TaTiSi in P4/nmm was studied in DFT (PBEsol), where its volume equals 16.2 Å³ per atom.
O₆PbSn₂Ti in #99 was studied in r2SCAN meta-GGA, where its volume equals 13.6 Å³ per atom.
When unstrained Ba2Nb5O9 (P4/mmm) is measured, the volume is 13.29 Å³/atom (diffraction). Within DFT (PBEsol), Ba₂Nb₅O₉ in #123 (under biaxial strain of +1.5% in the (100) plane) is found to have a volume of 13.4 Å³ per atom.
Within r2SCAN meta-GGA, Al₈As₃Sb₅ in #160 (ordered, space group R3m, 25% unlike pairs) is found to have a volume of 27.0 Å³ per atom.